{"compound": "Ga₅BN₄As₂", "space_group": "P3m1", "method": "PET-MAD-S 1.6 (machine-learned potential)", "volume [Å³/atom]": 13.4}
{"compound": "Nb3TaO8", "space_group": "C222", "system": "at 4 GPa", "method": "GGA-PBEsol", "volume [Å³/atom]": 11.5}
{"compound": "HfTa2MoC4", "space_group": "R3m", "system": "-1.5% uniaxial strain along [1-100]", "method": "GGA-PBEsol", "volume [Å³/atom]": 10.9}
{"compound": "LiCu₂CrF₇", "space_group": "C2/c", "method": "PBE+U", "volume [Å³/atom]": 12.5}
{"compound": "SiGe", "space_group": "P6₃/mmc", "method": "LDA", "volume [Å³/atom]": 17.2}
{"compound": "Al₂TiO₅", "space_group": "Cmc2₁", "method": "rigid-ion Morse (force field)", "volume [Å³/atom]": 10.1}
{"compound": "Bi₂ScAlO₆", "space_group": "P4/mmm", "system": "under 16 GPa pressure", "method": "PET-OMAD-S (machine-learned potential)", "volume [Å³/atom]": 10.9}
{"compound": "W₂PtS₄Se₂", "space_group": "Cm", "method": "PBE+D3(BJ)", "volume [Å³/atom]": 19.3}
{"compound": "Ru", "system": "under 8 GPa pressure", "method": "GGA-PBEsol", "volume [Å³/atom]": 13.0, "experimental value": "Ru (P63/mmc) at ambient pressure: volume 13.55 Å³/atom (diffraction)"}
{"compound": "HfWO₄", "space_group": "P4/mmm", "method": "GGA-PBE", "volume [Å³/atom]": 10.5}
{"compound": "Ta", "space_group": "Im-3m", "method": "LDA", "volume [Å³/atom]": 17.1, "experimental value": "volume 18.06 Å³/atom (diffraction)"}
{"compound": "ZrTiO₄", "space_group": "P2₁2₁2", "method": "SevenNet-l3i5 (machine-learned potential)", "volume [Å³/atom]": 11.8}
{"compound": "W₄SeTe₇", "space_group": "Pm", "method": "PBE+D3(BJ)", "volume [Å³/atom]": 24.2}
{"compound": "marcasite-type RuSb₂", "space_group": "Pnnm", "method": "r²SCAN", "volume [Å³/atom]": 21.5, "experimental value": "volume 21.05 Å³/atom (diffraction)"}
{"compound": "HfO₂", "space_group": "Pca2₁", "method": "MACE-MPA-0 (machine-learned potential)", "volume [Å³/atom]": 11.2, "experimental value": "HfO2 (P21/c): volume 11.53 Å³/atom (diffraction)"}
{"compound": "Li2ZrTeO6", "space_group": "R3", "system": "+1.6% biaxial strain in the (0001) plane", "method": "GGA-PBE", "volume [Å³/atom]": 11.3, "experimental value": "unstrained Li2ZrTeO6 (R3): volume 10.70 Å³/atom (diffraction)"}
{"compound": "SrCaHf₂O₆", "space_group": "P4/mmm", "method": "PBE+U", "volume [Å³/atom]": 14.0}
{"compound": "AlB₃N₄", "space_group": "Imm2", "method": "PET-MAD-S 1.6+D3(BJ) (machine-learned potential)", "volume [Å³/atom]": 9.8}
{"compound": "Zn2SSe", "space_group": "P3m1", "method": "r²SCAN", "volume [Å³/atom]": 21.0}
{"compound": "CoPt₂Cu₂", "space_group": "R3m", "method": "EAM (force field)", "volume [Å³/atom]": 12.6}
{"compound": "HfMoN2", "space_group": "P-6", "method": "GGA-PBEsol", "volume [Å³/atom]": 11.3}
{"compound": "Hg₃Zn₂Se₂Te₃", "space_group": "R3m", "system": "+1.2% uniaxial deformation along [112̄0]", "method": "GGA-PBE", "volume [Å³/atom]": 31.5}
{"compound": "Ti₃Co₃SnSi₂", "space_group": "P6̄2m", "method": "optB86b-vdW", "volume [Å³/atom]": 14.0}
{"compound": "W₃Co₃Ge₂Si", "space_group": "P6̄2m", "method": "GGA-PBEsol", "volume [Å³/atom]": 12.9}
{"compound": "Si₄GeSn₃", "space_group": "P2", "method": "GFN1-xTB (tight binding)", "volume [Å³/atom]": 24.8}
{"compound": "VN", "space_group": "P-62m", "method": "GGA-PBEsol", "volume [Å³/atom]": 9.1, "experimental value": "VN (Fm-3m): volume 8.82 Å³/atom (293 K, diffraction)"}
{"compound": "CuSbS2", "space_group": "R3m", "system": "at 8 GPa", "method": "vdW-DF2", "remark": "doubtful: it relaxed to a cell whose proportions differ from the given one's by over 8%", "volume [Å³/atom]": 22.7, "experimental value": "CuSbS2 (Pnma) at ambient pressure: volume 20.69 Å³/atom (diffraction)"}
{"compound": "WAl", "space_group": "P4/mmm", "method": "GGA-PBEsol", "volume [Å³/atom]": 15.2}
{"compound": "La₂AgInSb₄", "space_group": "P4̄m2", "system": "under 1.5 GPa pressure", "method": "GGA-PBEsol", "volume [Å³/atom]": 26.3}
{"compound": "HfZrTi2O8", "space_group": "Cmm2", "system": "+0.5% uniaxial strain along [100]", "method": "PET-MAD-S 1.6 (machine-learned potential)", "volume [Å³/atom]": 11.6}
{"compound": "MnP-type PtSi", "method": "r²SCAN", "volume [Å³/atom]": 15.1, "experimental value": "volume 14.95 Å³/atom (diffraction)"}
{"compound": "cubic Laves phase NaAu₂", "system": "under 7.5 GPa pressure", "method": "GGA-PBE", "volume [Å³/atom]": 19.2, "experimental value": "NaAu2 (Fd-3m) at ambient pressure: volume 20.16 Å³/atom (diffraction)"}